Simulation summary

- Ba2LaNbO6 [No. 12]: MACE-MPA-0 (machine-learned potential) cell volume per atom 17 Å³/atom; vs expt.: volume 16.10 Å³/atom (diffraction)
- SnCuO2 [No. 99]: PBE+D3(BJ) cell volume per atom 15 Å³/atom
- Sc3InAlN5 [No. 44]: DFT (PBE) cell volume per atom 11 Å³/atom
- CaCN2 [No. 166]: SevenNet-0 (machine-learned potential) cell volume per atom 15 Å³/atom; vs expt.: volume 14.54 Å³/atom (diffraction)
- La2AlGaO6 [No. 148]: DFT (PBEsol) cell volume per atom 11 Å³/atom
- Ta3NbN4O4 [No. 8]: MACE-MPA-0 (machine-learned potential) cell volume per atom 14 Å³/atom
- wurtzite MgTe: MACE-MPA-0+D3(BJ) (machine-learned potential) cell volume per atom 33 Å³/atom; vs expt.: volume 32.42 Å³/atom (diffraction)
- ordered Hf0.5Zr0.5O2 [No. 14]: DFT (PBE) cell volume per atom 13 Å³/atom
- ordered Cd0.2Hg0.8Se [No. 119]: PET-MAD-S 1.6 (machine-learned potential) cell volume per atom 30 Å³/atom
- vacancy-ordered double perovskite Rb2WCl6: PET-OMAD-S (machine-learned potential) cell volume per atom 27 Å³/atom; vs expt.: volume 27.42 Å³/atom (293 K, diffraction)
- NiFe [No. 59]: DFT (PBEsol) cell volume per atom 11 Å³/atom; vs expt.: NiFe (P4/mmm): volume 11.49 Å³/atom (diffraction)
- fluorite CdF2 [No. 225]: DFT (PBE) cell volume per atom 14 Å³/atom; vs expt.: volume 13.03 Å³/atom (diffraction)
- KAlTe2 [No. 140]: PET-OMAD-S (machine-learned potential) cell volume per atom 31 Å³/atom
- pyrite-type PtBi2 [No. 205]: MACE-MPA-0 (machine-learned potential) cell volume per atom 27 Å³/atom; vs expt.: volume 25.09 Å³/atom (diffraction)
- BeBr2 [No. 72]: PET-OMAD-S+D3(BJ) (machine-learned potential) cell volume per atom 24 Å³/atom; vs expt.: volume 26.77 Å³/atom (diffraction)
- Hf2TiS6 [No. 12]: PET-MAD-S 1.6+D3(BJ) (machine-learned potential) cell volume per atom 21 Å³/atom